Ni2NCl (C2), constrained to the Cu2NCl lattice / PBEsol / net magnetic moment: 0.14 μB/atom
double perovskite MoCoBa2O6, +1% isotropic strain within the (001) plane / PBEsol / density of states within about 0.2 eV of the Fermi level: 0.425 states/eV per atom / spin polarisation near the Fermi level: -99.90 % / largest spin moment on one atom: 2.555 μB / energy relative to the unstrained cell: 1.234 meV/atom / mean in-plane stress, positive in tension: 1.763 GPa; vs lab value: unstrained MoCoBa2O6 (Fm-3m): ordered moment 2 μB (for Co, 4 K, neutron diffraction)